InGaNSb (P3m1), at 3 GPa
functional: hybrid DFT (HSE06)
computed bandgap: 0.0 eV

Ca2GeO4 (Ama2), on the lattice of Sr2GeO4
functional: DFT (r2SCAN)
mean nearest-neighbour distance: 1.947 Å

SrFeN2 (Cmce, #64), biaxial ε∥ = +0.75%, (100) plane
functional: PBEsol+DMFT
computed bandgap: 0.0 eV

MgAl2O4 (Cmce, #64)
functional: hybrid DFT (HSE06)
remark: doubtful
mh* (harmonic average over directions): 1.651 mₑ

CoPt3 (P4/nmm, #129), constrained to the CoMn3 lattice
functional: DFT (LDA)
near-Fermi-level density of states (DOS, window half-width ≈ 0.2 eV): 1.099 states/eV per atom
spin polarisation in the vicinity of the Fermi level: -11.51 %
MAE per atom (> 0 for easy axis): -0.016 meV per atom
magnetocrystalline anisotropy energy density (positive for an easy axis): -0.251 MJ/m³
μ_orb of the most magnetic element: 0.011 μB
observed: Co0.25Pt0.75 (alloy, disordered fcc, Fm-3m): magnetic anisotropy constant = 0.25 MJ/m³ (perpendicular anisotropy energy, (111)-textured 200 Å-class film grown at 200 °C on Pt underlayer)

Ti3VS3Se5 (P3m1, #156), ε_[1-100] = +1.5%, uniaxial
functional: r2SCAN+D3(BJ)
net magnetic moment μ: 0.1 μ_B/atom

3R-CuInO2, -1.5% axial strain along [1-100] at fixed cross-section
functional: DFT (LDA)
E_strain: 1.775 meV per atom
longitudinal stress in uniaxial tension (+) or compression (−): -2.872 GPa

TiRhCu4 (F-43m)
functional: WC
computed bandgap: 0.0 eV

La3Co7Pd2 (R-3m)
functional: optB88-vdW
net magnetic moment μ: 0.6 μ_B/atom

RbAgC2 (P4_2/mmc, #131)
functional: PET-OMAD-S (machine-learned potential)
Voigt–Reuss–Hill shear modulus: 11.70 GPa
polycrystalline Young's modulus (Hill): 30.45 GPa
c11: 156.0 GPa
c12: 4.73 GPa
c13: 7.21 GPa
c33: 11.26 GPa

TmZnAl (P6_3/mmc, #194)
functional: MACE-MPA-0 (machine-learned potential)
average volume per atom: 20 Å³ per atom

LiLuCl4 (I4_1/a, #88), biaxial ε∥ = +1.2%, (100) plane
functional: DFT (r2SCAN)
length of lattice vector c: 13.10 Å
crystallographic density Dx: 4.080 g/cc
mean nearest-neighbour distance: 2.419 Å
d_min(Li–first shell): 2.370 Å
maximum first-shell bond length around lithium: 2.372 Å
lattice strain perpendicular to the (100) planes: -1.401 %

Kr (Fm-3m)
functional: HSE06+BSE
electron–hole binding energy of the lowest direct excitonic state: 2.082 eV
energy of the lowest optically active exciton: 6.560 eV
refractive index at λ = 589 nm from the Bethe–Salpeter equation: 1.468
observed: Kr (solid, Fm-3m): exciton binding energy = 1.5 eV (Frenkel exciton, gap minus lowest exciton energy), refractive index = 1.346 (at 546.1 nm, solid at the triple point)

C12H4F4Cl2Se2 (P-1, #2), ε_[010] = -0.5%, uniaxial
functional: HSE06+D3
remark: doubtful
mh* (harmonic average over directions): 1.043 mₑ

ReNi7 (Fm-3m, #225)
functional: hybrid DFT (HSE06)
computed bandgap: 0.0 eV

TiPt3 (Pmmn)
functional: SCAN
remark: doubtful: it includes the strain energy of another functional's geometry
formation energy per atom: -1.0 eV/atom

CaSiOSe2 (P212121)
functional: DFT (r2SCAN)
bulk modulus B0: 31 GPa

TaRu3 (Pmm2)
functional: DFT-PBEsol
formation energy per atom: -0.1 eV/atom

WV2O6 (P42/mnm), +1.5% uniaxial strain along [100]
functional: hybrid DFT (HSE06)
maximum local spin moment: 1.630 μB
observed: unstrained WV2O6 (P42/mnm): ordered moment = 0.9 μB (for V, neutron powder diffraction)

nevskite (BiSe), under +1.5% shear between [11-20] and [0001]
functional: r2SCAN+D3(BJ)
mean nearest-neighbour distance: 2.918 Å
d_min(Se–first shell): 2.855 Å
maximum first-shell bond length around selenium: 3.102 Å

Ti2CoN2 (I4/mmm, #139), constrained to the Hf2CoN2 lattice
functional: DFT (r2SCAN)
remark: doubtful
net magnetic moment μ: 0.2 μ_B/atom

CdHg2Zn2S5 (C2221)
functional: PET-OMAD-S (machine-learned potential)
average volume per atom: 23 Å³ per atom

Cu2SiSe4 (I-42m, #121)
functional: SevenNet-0 (machine-learned potential)
c44: 15.70 GPa
Hill-averaged Poisson ratio: 0.366
longitudinal sound speed in the polycrystalline material: 3.204 km/s
transverse elastic wave velocity in the polycrystal: 1.475 km/s
Debye characteristic temperature from elastic data: 174.5 K

Ta4InGa (C2/m, #12), biaxial ε∥ = +1%, (001) plane
functional: CHGNet 0.3.0 (machine-learned potential)
remark: doubtful: it relaxed to a cell whose proportions differ from the given one's by over 8%
E_strain: 1.010 meV per atom
mean in-plane stress (negative in compression): 0.871 GPa

LiIn3Sb2Te2 (P-4m2, #115)
functional: PET-MAD-S 1.6 (machine-learned potential)
remark: without LO-TO splitting
highest optical phonon frequency at Γ: 317 cm^-1

Ti3NP (I4/mcm, #140)
functional: DFT-PBEsol
near-Fermi-level density of states (DOS, window half-width ≈ 0.2 eV): 0.692 states/eV per atom

Fe6IrSi (R-3m)
functional: WC
net magnetic moment μ: 1.8 μ_B/atom

PdPtNi2Si4 (P1), P1 order with 33% unlike pairs
functional: DFT (r2SCAN)
formation energy per atom: -0.5 eV/atom

CsAs4N3O6 (P6/mmm, #191)
functional: rev-vdW-DF2
lowest Γ-point phonon frequency excluding acoustic modes (imaginary reported as negative): 38.85 cm^-1
onset energy of strong light absorption (abs. coeff. 10/μm): 3.694 eV
reflectance (589 nm): 12.98 %
index of refraction n for 589 nm light: 2.126
optical extinction coefficient at a wavelength of 589 nm: 0.000
index of refraction n for 193 nm light: 1.810

GeO2 (P6_322, #182)
functional: hybrid DFT (HSE06)
computed bandgap: 5.3 eV
observed: GeO2 (amorphous): optical gap = 5.63 eV

TaMoCo4Al2 (P4/mmm, #123), biaxial ε∥ = +0.75%, (001) plane
functional: DFT-PBEsol
lattice strain perpendicular to the (001) planes: -0.905 %

Ni3HgAl2 (P4/mmm)
functional: hybrid DFT (HSE06)
remark: doubtful: it includes the strain energy of another functional's geometry
formation energy per atom: -0.5 eV/atom